Crystal  Symmetry  System  Functional  Remark  Result  experiment
monoclinic CsMoO$_3$  P2$_1$/m, monoclinic  -  TASK  -  computed band gap E$_g$ 1.82 eV  -
Ca$_3$Mg$_2$In$_2$  -  (001) thin film, about 10 Å thick (on the ordered crystal's own axes), with Ba for the outermost Ca  DFT (LDA)  -  vacuum work function 0.45 eV  -
tetragonal Sc$_4$Ge$_2$Sb  I$\bar{4}$2d, tetragonal  Bi incorporated on the Sb sublattice (BiSb), 1 in 4  DFT (r2SCAN)  -  cell length a 8.476 Å; unit-cell parameter c 8.321 Å; mean dopant–neighbour distance over the 8 closest atoms 3.012 Å; relative change in volume per atom 0.621 %  -
rhombohedral CsCrSe$_2$  R$\bar{3}$m, rhombohedral  -  DFT (r2SCAN)  doubtful  harmonic mean of the directional hole effective masses 0.871 mₑ  -
orthorhombic InGa$_2$P$_2$Sb(100)  Imm2, orthorhombic  8.1 Å film  r²SCAN+SOC  -  electron affinity χ 3.91 eV  -
tetragonal Ti$_5$Se$_4$  I4/m, tetragonal  Bi incorporated on the Ti sublattice (BiTi) (7-fold site), 20% Bi  DFT (r2SCAN)  -  DOS within ~0.4 eV of E$_F$ 0.702 states/eV per atom  -
orthorhombic La$_2$Cu$_2$O$_5$  Pbam, orthorhombic  Y incorporated on the La sublattice (YLa), 1 in 8  hybrid DFT (HSE06)  doubtful: it includes the strain energy of another functional's geometry  ΔE$_{sub}$ 0.01 eV  -
SrIn5  F-43m  Ag substituting for In (6-fold site), 1 in 20  r²SCAN+D3(BJ)-ATM  doubtful  DOS within ~0.4 eV of E$_F$ 0.454 states/eV per atom  -
tetragonal SrLa$_2$Ag  P4mm, tetragonal  neutral La on the Sr site (LaSr), 32-atom cell  hybrid DFT (HSE06)  -  DOS within ~0.4 eV of E$_F$ 0.988 states/eV per atom  -
orthorhombic Cu$_2$SiS$_3$  Fdd2, orthorhombic  O incorporated on the S sublattice (OS) (site 3 of 3), 1 in 12  hybrid DFT (HSE06)  -  computed widest DOS gap near the Fermi level E$_F$ 2.122 eV; computed energy gap between occupied and unoccupied states 2.122 eV  undoped Cu2SiS3 (Cc): band gap = 2.56 eV (powder)
rhombohedral V$_3$Mo$_3$Sb$_2$(10$\bar{1}$0)  R32, rhombohedral  6.1 Å film  DFT (r2SCAN)  -  DOS within ~0.2 eV of E$_F$ 0.793 states/eV per atom  -
orthorhombic TaIr(001)  Pmma, orthorhombic  4.8 Å film  DFT (r2SCAN)  doubtful  vacuum work function 4.55 eV  -
SrBiO2Br  P21/m  (010) surface, 10.6 Å film  DFT (LDA)  -  electron affinity χ 2.50 eV  -
monoclinic Zr$_2$TiS$_3$Se$_3$  Cm, monoclinic  -  r²SCAN+D3(BJ)  -  ΔE$_f$ -1.61 eV/atom  -
orthorhombic rubidium triiodide  Pnma, orthorhombic  -  DFT (r2SCAN)  -  cell length a 10.91 Å; unit cell dimension b 6.741 Å; unit-cell parameter c 9.952 Å  a = 10.908, b = 6.655, c = 9.711 Å (crystal structure determination, on the paper's own axes)
orthorhombic InNiO$_3$(001)  Pnma, orthorhombic  7.6 Å film  hybrid DFT (HSE06)  doubtful  computed band gap E$_g$ 0.98 eV  -